KOsF6 (R-3): calculated and measured properties

Lattice constant a. Calculations give 7.5 Å with PBEsol, 7.66 Å with HSE06 and 7.391 Å with r²SCAN. Measurements give 7.487 Å (diffraction).

Lattice constant c. Calculations give 7.324 Å with r²SCAN, 7.397 Å with PBEsol and 7.631 Å with HSE06. Experiment gives 7.487 Å (rhombohedral, X-ray powder diffraction).

Volume. Calculations give 15.89 Å³/atom with SevenNet-l3i5 (machine-learned potential), 16.82 Å³/atom with PBE, 16.27 Å³/atom with PET-OMat-S (machine-learned potential), 15.49 Å³/atom with vdW-DF-cx, 14.63 Å³/atom with r²SCAN, 16.12 Å³/atom with PBE0, 16.16 Å³/atom with HSE06, 13.94 Å³/atom with r²SCAN+rVV10, 15.02 Å³/atom with PBEsol, 14.31 Å³/atom with vdW-DF-C09, 15.94 Å³/atom with SevenNet-0 (machine-learned potential), 16.46 Å³/atom with AM05, 14.62 Å³/atom with r²SCANh and 13.18 Å³/atom with LDA. Measurements give 15.14 Å³/atom (diffraction).